r2SCAN+rVV10 predicts that γ-CuI [F-43m] has a largest longitudinal-mode acousto-optic figure of merit of 17.74 10⁻¹⁵ s³/kg, a highest value of the Brillouin figure n⁷p²/(ρv) of 502.8 10⁻⁹ m² s/kg, a pressure derivative of the average refractive index (dn/dP) of 12.27 10⁻³ per GPa and a maximum stress-optic constant C of 55.7 per TPa.
HSE06 with spin-orbit coupling predicts that AgCu$_2$NbSe$_4$ [P$\bar{4}$2m] has a single-axis share of the spin texture at the conduction band minimum in HSE06 of 50 %, a HSE06 spin splitting at the conduction band minimum of 0.000 meV, a HSE06+SOC band gap of 2.03 eV, a valence-band-edge spin splitting calculated with HSE06 of 0.000 meV, a HSE06 k-linear spin-splitting coefficient at the VBM of 0.06 eV Å and a CBM k-linear spin-splitting strength (HSE06+SOC) of 0.11 eV Å.
HSE06 predicts that LaSiH [Cmcm] has an E$_{form}$ of -0.8 eV atom⁻¹.
r²SCAN gives Cu$_2$SiSe$_3$ [Cc] a volume per atom of 21 Å³ per atom.
r²SCAN gives Hf$_3$Si (010) [Cmcm] a surface formation energy of 1.9 J/m2.
r²SCAN gives Hf$_3$CSb (130) [Cmcm] a work function Φ of 3.9 eV.
r²SCAN gives FeSiB [Cmcm] a direction-averaged CLTE at 300 K (full QHA with r2SCAN) of 10.8 ×10⁻⁶ K⁻¹, a fraction of the positive contribution to thermal expansion canceled by modes with negative Grüneisen parameters at 300 K (r2SCAN) of 2 % and an Eα² at 300 K (Young's modulus E, mean linear CTE α from r2SCAN) of 24.1 J/(m³ K²).
r²SCAN predicts that Zr$_2$CdTl [Cmmm] has a rigidity modulus of 46 GPa and a Young's modulus of 119 GPa.
r2SCAN+U predicts that MgFe2O4 [Fd-3m] has a rigidity modulus of 74 GPa and a Young's modulus of 194 GPa. As measured, MgFe2O4 (alloy, Fd-3m) has a shear modulus of 80.1 GPa (ultrasonics at 300 MPa).
r²SCAN predicts that GdZrB$_4$ [P6/mmm] has an E$_{form}$ of -0.8 eV atom⁻¹.
r²SCAN gives Sc2SbTe [P63/mmc] a bulk modulus of 69 GPa.
r2SCANh predicts that Ga$_8$O$_5$(BO$_4$)(BO$_3$)$_3$ [Cm] has an E$_{form}$ of -2.3 eV atom⁻¹.
r2SCAN+rVV10, from the Fermi surface predicts that CdI2-type palladium ditelluride has a mean intraband plasma frequency of 5.54 eV. Measurements on it find a plasma energy of 4.5 eV (roughly, in the basal plane, at a low temperature, from the optical conductivity's spectral weight, on a single crystal).
r²SCAN predicts that the (010) surface of In3GaN4 [Cm] has a surface formation energy of 1.5 J/m2.
full matrix elements in PBEsol, on HSE06's bands predicts that CdI2-type GeI2 [P-3m1] has a μ$_p$ (full-matrix-element calculation) of 11 cm²/(V s).
r2SCAN+U gives ilmenite magnesium titanate a theoretical E$_{gap}$ of 4.2 eV. When it is measured, the band gap is 3.7 eV (298 K).
r2SCAN+rVV10 gives ordered Mg$_{0.5}$Cd$_{0.5}$Se [P$\bar{4}$m2] a bulk modulus of 52 GPa.
HSE06, on the structure from r2SCAN+U, of the electrons alone, at long wavelengths gives monoclinic potassium gadolinium tungstate a birefringence of 0.062 and a RI of 1.970. In experiments on it, the refractive index is 2.02 (at 800 nm).
G₀W₀@r2SCAN gives Ba$_3$Hf$_2$O$_7$ [I4/mmm] a N$_v$*K* (holes, G_0W_0) of 3.5, a minimum directional hole effective mass (G₀W₀) of 1.86 m0, a one-shot GW effective mass of holes in the heaviest direction of 3.93 m0, an assured G₀W₀ valence-band complexity factor of 2.2 and an assured hole density-of-states effective mass (G0W0) of 4.12 m0.
Boltzmann equation in r2SCAN+U gives SrBiFeTiO$_6$ [R3] (remark: without scattering by spins) a lattice thermal conductivity anisotropy κ$_{max}$/κ$_{min}$ at 300 K (r2SCAN+U) of 1.04, a lowest directional κ$_L$ at 300 K (r²SCAN+U) of 2.72 W m⁻¹ K⁻¹ and a r2SCAN+U BTE lattice thermal conductivity κ$_{lat}$ at 300 K, averaged over x, y and z of 2.79 W m⁻¹ K⁻¹.
r²SCAN gives CaDy$_3$Mn$_4$Si$_4$ [P4mm] a crystallographic density D$_x$ of 6.12 g cm⁻³, an energy above the convex hull of competing phases of 18 meV per atom and a density of states at the Fermi level of 0.58 per eV per atom.
r2SCAN+U predicts that CdNiF$_6$ [R$\bar{3}$] has a magnetization M of 0.0 μ_B/atom.
HSE06, with r2SCAN's spin-orbit correction predicts that Na$_2$PdC$_2$ [P$\bar{3}$m1] has a theoretical bandgap of the photodiode absorber of 1.42 eV.
r2SCAN+rVV10 predicts that CuHg$_2$AlSe$_4$ (103) [I$\bar{4}$] has a surface formation energy of 0.5 J/m2.
r²SCAN predicts that beta-erbium disilicate has a bulk modulus of 157 GPa.
DD-r2SCANH with spin-orbit coupling predicts that BaZn$_2$O$_3$ [Cmc2$_1$] has a theoretical E$_{gap}$ of 4.6 eV.
r²SCAN predicts that Mo$_3$B [Cmcm] has an E$_{form}$ of -0.2 eV atom⁻¹.
HSE06 predicts that In$_7$GeIrO$_8$ [F$\bar{4}$3m] has a theoretical E$_{gap}$ of 1.4 eV.
ensemble Monte Carlo (on r2SCAN's valleys corrected by HSE06) gives Cd2Sn2AsP3 [C2] an average electron transit velocity for the first 50 nm traveled in a 100 kV/cm field of 5.54 10⁷ cm/s and an electron v$_d$ (100 kV/cm) of 0.65 10⁷ cm/s.
r2SCAN+rVV10 predicts that the (012) surface of EuDyCuS3 [Pnma] has a surface formation energy of 0.9 J/m2.
r²SCAN predicts that Ti$_6$N [P$\bar{3}$1m] has a bulk modulus of 140 GPa.
r2SCAN+U gives Ag$_2$CuMnO$_4$ [C2/m] a theoretical E$_{gap}$ of 0.8 eV.